DFT results

| Compound | Space group | System | Method | Result | lab value |
|---|---|---|---|---|---|
| NaLiHSiB3O8 | P21/c, #14 | - | HSEsol | energy of formation -2.51 eV/atom | - |
| perovskite PrScO3 | - | - | rVV10 | volume 13.5 Å³/atom | volume = 13.01 Å³/atom (298 K, diffraction) |
| K2ReH9 | P-62m, #189 | - | vdW-DF3-opt2 | energy of formation -0.29 eV/atom | - |
| griceite (LiF) | - | - | PET-OMat (a learned potential that was trained on PBE), at its own relaxed structure and not DFT's | volume 8.4 Å³/atom | volume = 8.17 Å³/atom (diffraction) |
| Li2MoO3(TeO3) | P21/c, #14 | - | HSE06, corrected for spin-orbit coupling | calculated band gap 4.28 eV | - |
| KBO2 | R-3c | - | HSE06 hybrid DFT | calculated band gap 5.87 eV | - |
| TbPO4 | I41/amd | - | DFT-LDA | static permittivity 8.5 | static permittivity = 8.5 (ceramic, microwave frequency) |
| TlPbI3 | Cmcm | on the r2SCAN+rVV10 structure | G₀W₀@HSE06 | calculated least direct gap 3.44 eV | band gap = 2.23 eV (powder, 295 K, diffuse reflectance) |